Computed values

## AuCN (P6mm)
r2SCAN+rVV10 results
volume: 16 Å³/atom

## Cs2CrAs2 (#38)
r2SCAN+rVV10 results
largest atomic moment: 3.35 μB
magnetisation: 0.00 T
lead of parallel spins over the best other order: -97.1 meV per magnetic atom

## GdMgAg (#189)
DFT (PBE) results
formation energy: -0.3 eV/atom

## NiO2 (R-3m)
HSE06 hybrid DFT results
calculated least direct gap: 2.91 eV

## Tl2AgGaF6 (R-3), gap: HSE06, wavelength: 589, thickness: 500
r2SCAN+rVV10 results
calculated Kane energy of the transition across the least direct gap: 0.00 eV

## La2AuN2Br (#65)
r2SCAN meta-GGA results
formation energy: -1.2 eV/atom

## Co3NiBeB3 (#31)
DFT (PBEsol) results
calculated band gap: 0.0 eV

## PbBi2O6 (#162)
DFT-LDA results
density: 8.66 g/cm³

## SrNiC2 (#38)
r2SCAN meta-GGA results
magnetic moment: 0.0 μB/atom

## Hf3Pt15Cu2 (#99)
DFT (PBE) results
density: 18.88 g/cm³
energy above competing phases: 21 meV/atom
cohesive energy: 6.14 eV/atom
states at Fermi level: 0.80 per eV per atom

## Na2Cu7S8 (#166)
r2SCAN meta-GGA results
magnetic moment: 0.0 μB/atom

## MgV3O4 (#123)
r2SCAN+U results
density: 5.03 g/cm³
energy above competing phases: 18 meV/atom

## Cs3FeS3 (#12)
r2SCAN+rVV10 results
largest atomic moment: 3.52 μB
magnetisation: 0.00 T
lead of parallel spins over the best other order: -161 meV per magnetic atom

## Ba2MnTcO6 (#166)
r2SCAN+U results
density: 6.53 g/cm³
energy above competing phases: 2 meV/atom

## LiCdF3 (#62)
r2SCAN meta-GGA results
magnetic moment: 0.0 μB/atom

## uranium nitride bromide (UNBr) (#59)
r2SCAN+rVV10 results
largest atomic moment: 1.61 μB
magnetisation: 0.00 T
lead of parallel spins over the best other order: -47 meV per magnetic atom

## CaNi2RuB2 (P6/mmm)
r2SCAN meta-GGA results
formation energy: -0.4 eV/atom

## Fe3O3Br2 (#71)
r2SCAN+rVV10 results
volume: 16 Å³/atom

## Cs2TlCl3 (#164)
r2SCAN+rVV10 results
formation energy: -1.9 eV/atom

## TaOs (#123)
r2SCAN meta-GGA results
remark: the magnetic order is undecided
magnetic moment: 0.1 μB/atom

## beryllium carbonate (BeCO3) (#28)
PBE0 results
calculated least direct gap: 8.84 eV
density: 2.24 g/cm³
energy above competing phases: 6 meV/atom

## ordered In0.5Ga0.5S (#31)
r2SCAN meta-GGA results
volume: 23 Å³/atom

## Sr2AlAsO6 (Fm-3m)
r2SCAN meta-GGA results
calculated band gap: 2.2 eV

## CeAuSb2 (#129)
r2SCAN meta-GGA results
volume: 25 Å³/atom

## Ba2MnO3 (#2)
r2SCAN+U results
volume: 18 Å³/atom
experimental value: Ba2MnO3 (Cc): volume = 17.88 Å³/atom (diffraction)

## MnB2O4 (#97)
r2SCAN+U results
largest atomic moment: 4.46 μB
magnetisation: 0.00 T
lead of parallel spins over the best other order: -17 meV per magnetic atom

## Ba4Ni3O9 (Imm2)
r2SCAN+U results
density: 6.34 g/cm³
energy above competing phases: 28 meV/atom

## Ca4FeO5 (#166)
r2SCAN meta-GGA results
formation energy: -2.8 eV/atom

## ordered BaTe0.5Se1.5 (#1)
r2SCAN+rVV10 results
formation energy: -1.6 eV/atom

## TaSbO4F2 (#24)
PET-OMAD, Reuss's bound at 300 K (on a structure that the potential relaxed and DFT didn't) results
Reuss bulk modulus at 300 K by a learned potential: 85 GPa

## CaF2·5H2O (P1)
r2SCAN meta-GGA results
volume: 9 Å³/atom

## Cs3V2Br7 (#65)
r2SCAN+U results
calculated band gap: 3.1 eV